{"formula": "Pd2CoNiSb8", "sg": "P-1", "xc": "r2SCAN+rVV10", "N(E) within ~0.4 eV of E_F [states/eV per atom]": 0.416, "ΔH_mix relative to PdNiSb4 (P21/c) and PdCoSb4 (P21/c) [meV atom⁻¹]": -1.516}
{"formula": "Pt3Pd7", "sg": "C2/m", "case": "(100) surface, 20.6 Å film", "xc": "r2SCAN+SOC", "WF [eV]": 4.99}
{"formula": "tetragonal SrCuRhSb2", "sg": "#129", "case": "(100) facet, 4.5 Å thick film", "xc": "v2-sregTM", "N(E) within ~0.2 eV of E_F [states/eV per atom]": 0.471}
{"formula": "Sr2SbBr", "sg": "R-3m", "case": "(11-20) surface, 7.1 Å film", "xc": "PBEsol", "IP [eV]": 3.56}
{"formula": "trigonal TaMo2N3", "sg": "#162", "case": "(10-10) facet, 12.9 Å thick film", "xc": "GAM", "N(E) within ~0.2 eV of E_F [states/eV per atom]": 0.463}
{"formula": "B1 HfN", "measured": "band gap 0 eV (a metal, no gap)", "xc": "WC", "theoretical band gap E_g [eV]": 0.00}
{"formula": "monoclinic Hf4NiGe4", "sg": "#12", "case": "(110) facet, 13.8 Å thick film", "xc": "BEEF-vdW", "N(E) within ~0.2 eV of E_F [states/eV per atom]": 0.617}
{"formula": "ScZr2Co", "case": "(100) film, about 9 Å thick (on the ordered crystal's own axes)", "xc": "r2SCAN", "theoretical band gap E_g [eV]": 0.00}
{"formula": "chalcopyrite AgInS2", "sg": "I-42d", "case": "Sc substituting for Ag, 1 in 8", "xc": "PBEsol", "remark": "doubtful", "substitution energy E_sub [eV]": -1.51}
{"formula": "cubic BaCaZnIn", "sg": "#216", "case": "(110) facet, 5.5 Å thick film", "xc": "PBEsol", "γ_surf [J/m^2]": 0.49}
{"formula": "alpha-WP2", "xc": "r2SCAN", "minimum nearest-neighbour distance [Å]": 2.190}
{"formula": "cubic Cs2LuAgF6", "sg": "#225", "case": "(110) facet, 9.7 Å thick film", "xc": "WC", "remark": "doubtful: it includes the strain energy of another functional's geometry", "γ_surf [J/m^2]": 0.32}